| Crystal | Symmetry | Case | Theory | Remark | Result | lab value |
|---|---|---|---|---|---|---|
| Sr6MgAg | - | (100) film, about 9 Å thick ({110} on the underlying tetragonal axes), with Zn for the outermost Mg | HSE06 | - | work function Φ 2.57 eV | - |
| (11-20)-oriented NiCuAl<sub>3</sub> surface | R3m, #160 | 5.5 Å thick | LDA | - | computed E<sub>gap</sub> 0.00 eV | - |
| C15 TiCo2 | Fd-3m | Ga substituting for Co, 25% Ga | r2SCAN | - | a 6.710 Å; average distance from the dopant site to its 6 nearest neighbors 2.339 Å; relative change in volume per atom 5.988 % | - |
| IrGe4 | P3121 | - | r2SCAN+rVV10+SOC | - | DOS within ~0.4 eV of E<sub>F</sub> 0.215 states/eV per atom | - |
| AgAlS<sub>2</sub> | P3m1, #156 | - | DD-r2SCANH | - | computed width of the largest electronic gap close to E<sub>F</sub> 3.231 eV; computed gap between the highest occupied and lowest unoccupied levels 3.231 eV | AgAlS2 (I-42d): band gap = 3.13 eV (single crystal, room-temperature gap) |
| Cu<sub>2</sub>InGaSe<sub>4</sub> | I-42m, #121 | cadmium atom occupying a gallium lattice site, on 1 of 4 sublattice sites | AM05 | - | energy of substitution 0.61 eV | - |
| Ag<sub>5</sub>InSn<sub>2</sub> | I4/mmm, #139 | - | PBEsol | - | DOS within ~0.4 eV of E<sub>F</sub> 0.317 states/eV per atom | - |
| NbRh | Pmma | Cu substituting for Rh (site 1 of 2), 1 in 12 | rev-vdW-DF2 | - | DOS within ~0.4 eV of E<sub>F</sub> 0.877 states/eV per atom | - |
| galena (PbS) | Fm-3m | Au substituting for Pb, 1 in 16 | HSE06 | - | computed width of the largest electronic gap close to E<sub>F</sub> 0.758 eV; computed gap between the highest occupied and lowest unoccupied levels 0.000 eV | undoped PbS (galena, Fm-3m): band gap = 0.4 eV |
| (110)-oriented Hf<sub>5</sub>Zn surface | P4/mmm, #123 | 6.7 Å thick | MACE-MPA-0 (machine-learned potential) | - | specific surface energy 1.67 J m-2 | - |
| Y6Ga2O | Fm-3m | - | r2SCAN | - | a 9.489 Å; mass density 5.355 g/cm³; average distance from each atom to its closest neighbor 2.573 Å; average nearest-neighbor distance around Ga (CN = 12) 3.355 Å | - |
| NbMo<sub>11</sub>Al<sub>4</sub> | I-42m, #121 | neutral niobium on the aluminum site, supercell size: 32 atoms, reference: pure elements | r2SCAN | - | ΔE<sub>f</sub> 1.66 eV | - |
| Rb3PoH | R-3m | neutral Rb interstitial, 35-atom cell | DSH | doubtful | cell spin magnetic moment 1 μB | - |
| VSn2TaTe7Se | Pm | - | PBEsol+DMFT | - | maximum long-time d-shell magnetic moment in the paramagnetic phase 0.817 μB; maximum equal-time d-shell moment 2.070 μB; m*/m<sub>band</sub> 1.300 | - |
| InGa<sub>3</sub>Al<sub>4</sub>As<sub>8</sub> | Pm, #6 | neutral arsenic vacancy (site 6 of 8), 64 atoms per supercell | PBEsol | doubtful | cell spin magnetic moment 0.250 μB; largest on-site spin moment 0.025 μB | - |
| Hf<sub>2</sub>TaGe<sub>6</sub> | C222, #21 | neutral hafnium vacancy, 36 atoms per supercell | r2SCAN | - | DOS within ~0.4 eV of E<sub>F</sub> 0.317 states/eV per atom | - |